{"formula": "4H-Ge", "sg": "P6₃/mmc, No. 194", "case": "-1% biaxial strain parallel to (0001)", "xc": "HSE06", "computed band gap [eV]": 0.64}
{"formula": "Sn₂ZnCd₃O₈", "sg": "Pm, No. 6", "xc": "PBEsol", "computed band gap [eV]": 0.47}
{"formula": "cubic antiperovskite PdCu₃N", "case": "(110)-plane biaxial strain: +3%, cell clamped out of plane", "xc": "PBE", "computed band gap [eV]": 0.00}
{"formula": "Al3P2As", "sg": "Imm2", "xc": "PW91", "computed band gap [eV]": 1.52}
{"formula": "Sn₂ZrBa₃O₉", "sg": "P4/mmm, No. 123", "xc": "HSE06", "computed band gap [eV]": 3.21}
{"formula": "GaIn₃O₆", "sg": "R3, No. 146", "xc": "PBE", "computed band gap [eV]": 1.14}
{"formula": "YKS₂", "sg": "R-3m, No. 166", "case": "+1.5% uniaxial deformation along [1-100]", "xc": "HSE06@PBE", "computed band gap [eV]": 3.43, "experimental value": "YKS2 (R-3m): band gap = 4.01 eV (doped, band edge in photoluminescence excitation)"}
{"formula": "CdPbSeTe", "sg": "R3m, No. 160", "case": "+1.5% uniaxial deformation along [11-20]", "xc": "LDA", "computed band gap [eV]": 0.00}